First-principles data

SnNbBa2O6 (space group P4/mmm) | MACE-MPA-0 (machine-learned potential) | bulk modulus: 108 GPa
L12 Ni3Cu | EAM (force field) | bulk modulus: 168 GPa
ScAlNb2O8 (space group Cm) | MACE-MPA-0 (machine-learned potential) | bulk modulus: 151 GPa
zinc blende SiGe | PW91 | bulk modulus: 74 GPa
ZnGeN2 (space group R3m) | PET-OMAD-S+D3(BJ) (machine-learned potential) | bulk modulus: 167 GPa
Hf2N2O (space group Cmc21), on the lattice of Ti2N2O | DFT-PBEsol | bulk modulus: 168 GPa
WMo2Pt6 (space group C2/m) | EAM (force field) | bulk modulus: 203 GPa
L12-ordered PtFe3 | revPBE | bulk modulus: 177 GPa
C (space group P43212) | Tersoff (force field) | bulk modulus: 259 GPa; vs expt.: C (diamond, Fd-3m): bulk modulus = 440 GPa
anti-Ruddlesden–Popper Ca4As2O (space group I4/mmm) | PET-OMat-S (machine-learned potential) | bulk modulus: 57 GPa
TiSi2-type Al2Ru | DFT-r2SCAN | bulk modulus: 184 GPa
MnBaGe2 (space group I4/mmm) | PET-OMat-S (machine-learned potential) | bulk modulus: 40 GPa
zinc blende CdO | DFT (LDA) | bulk modulus: 118 GPa; vs expt.: CdO (Fm-3m): bulk modulus = 150 GPa (powder, high-pressure X-ray diffraction)
Sn (space group Fd-3m), P = 8 GPa | DFT-PBEsol | bulk modulus: 79 GPa; vs expt.: Sn (α (diamond cubic), Fd-3m) at ambient pressure: bulk modulus = 42.6 GPa
Ga2AlSb3 (space group P3m1) | DFT-PBE | bulk modulus: 44 GPa
SnGeSi4N8 (space group Pm) | GFN1-xTB (tight binding) | bulk modulus: 142 GPa
MoO2Se (space group P4/mmm) | PET-OMat-S (machine-learned potential) | bulk modulus: 121 GPa
PbSiC2 (space group R3m) | DFT-PBE | bulk modulus: 133 GPa
Sn8Ag5Au3 (space group Pm) | MACE-MPA-0 (machine-learned potential) | bulk modulus: 56 GPa
Ti2MoHfO8 (space group C2/m) | MACE-MPA-0 (machine-learned potential) | bulk modulus: 209 GPa
Mo3WTa2C6 (space group Cm) | PET-OMat-S (machine-learned potential) | bulk modulus: 302 GPa
WGeO4 (space group Pmn21) | CHGNet 0.3.0 (machine-learned potential) (remark: doubtful: it relaxed to a cell whose proportions differ from the given one's by over 8%) | bulk modulus: 154 GPa
Al2CuCo (space group Pmc2_1) | PET-OMat-S (machine-learned potential) | bulk modulus: 131 GPa
Ni2PtNbSi4 (space group Pm) | PET-OMat-S (machine-learned potential) | bulk modulus: 158 GPa
paraguanajuatite (Bi2Se3) | PBE+D3(BJ) | bulk modulus: 38 GPa; vs expt.: bulk modulus = 32.9 GPa (powder, equation-of-state fit)
TaC (space group P6_3mc) | PET-OMat-S (machine-learned potential) | bulk modulus: 217 GPa; vs expt.: TaC (Fm-3m): bulk modulus = 330 GPa
Co2PdNi4 (space group R-3m) | PET-OMat-S (machine-learned potential) | bulk modulus: 176 GPa
EuBaSi4 (space group P-3m1) | PET-OMat-S (machine-learned potential) | bulk modulus: 55 GPa
ZrSiC2 (space group P-4m2) | SevenNet-0 (machine-learned potential) (remark: doubtful: it relaxed to a cell whose proportions differ from the given one's by over 8%) | bulk modulus: 129 GPa
AlGa5PSb5 (space group Cm) | SevenNet-0 (machine-learned potential) | bulk modulus: 45 GPa
GaIn2Sc5N8 (space group Cm) | PET-OMAD-S+D3(BJ) (machine-learned potential) | bulk modulus: 206 GPa
cubic perovskite TiMgO3 | DFT-PBE | bulk modulus: 181 GPa; vs expt.: TiMgO3 (R-3): bulk modulus = 161 GPa (single crystal, high-pressure single-crystal X-ray diffraction)